rhombohedral CaFeO24P6Sb2V (space group R3) was studied in r2SCAN+U, where its energy of formation equals -2.38 eV/atom.

Within r2SCAN+rVV10, rhombohedral Br6Cs2GeSn (space group R3) is found to have an energy of formation of -1.29 eV/atom.

trigonal NiPd2 (space group P-3m1) was studied in r²SCAN, where its energy of formation equals -0.02 eV/atom.

famatinite-type AsCu3Se4 was studied in r²SCAN, where its energy of formation equals -0.20 eV/atom. When AsCu3Se4 (I-42m) is measured, the formation enthalpy is -150 kJ/mol (at 298 K, by electromotive force measurements).

monoclinic CaMgNbO6Y (space group P21) was studied in r²SCAN, where its energy of formation equals -3.34 eV/atom.

trigonal As2CaMn2 (space group P-3m1) was studied in r²SCAN, where its energy of formation equals -0.92 eV/atom.

tetragonal InRbTe2 (space group I4/mcm) was studied in r2SCAN+rVV10, where its energy of formation equals -0.90 eV/atom.

monoclinic GeS3Si (space group P21) was studied in r2SCAN+rVV10, where its energy of formation equals -0.53 eV/atom.

Within rev-vdW-DF2, Ta6NbPdS (space group P4/nmm) is found to have an energy of formation of -0.30 eV/atom.

L10-ordered GaMn was studied in r²SCAN, where its energy of formation equals -0.24 eV/atom.

tetragonal B5CK (space group P4mm) was studied in r²SCAN, where its energy of formation equals -0.20 eV/atom.

cubic C4TaZr3 (space group Pm-3m) was studied in r²SCAN, where its energy of formation equals -0.93 eV/atom.

monoclinic PdS4Zr2 (space group C2/m) was studied in r²SCAN, where its energy of formation equals -1.55 eV/atom.

Within r²SCAN, trigonal O13Sn3Zn10 (space group P-3m1) is found to have an energy of formation of -1.54 eV/atom.

Within r²SCAN, rhombohedral Mg7Mo12O32Rb2 (space group R-3m) is found to have an energy of formation of -2.35 eV/atom.

Within r²SCAN, tetragonal CoGa2Mg2 (space group I4/mmm) is found to have an energy of formation of -0.06 eV/atom.

enargite-type Cu3PSe4 was studied in r²SCAN, where its energy of formation equals -0.21 eV/atom.

orthorhombic Cs2CuS4V (space group Fddd) was studied in r2SCAN+rVV10, where its energy of formation equals -1.25 eV/atom.

Within r²SCAN, monoclinic Cl4FH2K5O12Pt2S4 (space group Cm) is found to have an energy of formation of -1.50 eV/atom.

Within r2SCAN+rVV10, Ni3CrO4(SeO4)2 (space group P-1) is found to have an energy of formation of -1.19 eV/atom.

hexagonal Bi3OTe3 (space group P63/m) was studied in r2SCAN+rVV10, where its energy of formation equals -0.39 eV/atom.

tetragonal OPb (space group P4/nmm) was studied in r²SCAN, where its energy of formation equals -1.25 eV/atom. Measurements on OPb (P4/nmm) find a formation enthalpy of -219 kJ/mol, or -1.13 eV/atom (litharge, 298 K).

PbIn15O24 (space group P1) (no spin) was studied in HSE06, where its energy of formation equals -1.57 eV/atom.

Within r²SCAN, Ti3Al7Ge2 (space group C2/m) is found to have an energy of formation of -0.41 eV/atom.

Within optB86b-vdW, triclinic Bi5F3HgN4O17 (space group P1) is found to have an energy of formation of -1.00 eV/atom.

Cs2Dy2SeS3 (space group R-3m) was studied in r2SCAN+rVV10, where its energy of formation equals -2.13 eV/atom.

Within r²SCAN, hexagonal NaNi2Te3 (space group P63/mmc) is found to have an energy of formation of -0.37 eV/atom.

Within r2SCAN+rVV10, tetragonal Ag4LiS10Tl5 (space group I-4) is found to have an energy of formation of -0.31 eV/atom.

Mn5Rh4Au4Sn (space group Cmmm) was studied in r²SCAN, where its energy of formation equals -0.42 eV/atom.

Within r²SCAN, trigonal MnO6SrTe (space group P312) is found to have an energy of formation of -2.05 eV/atom.

orthorhombic AlIr2O6 (space group Pbcn) was studied in r²SCAN, where its energy of formation equals -1.50 eV/atom.

Within r²SCAN, orthorhombic Ir2MnW (space group Pmma) is found to have an energy of formation of -0.34 eV/atom.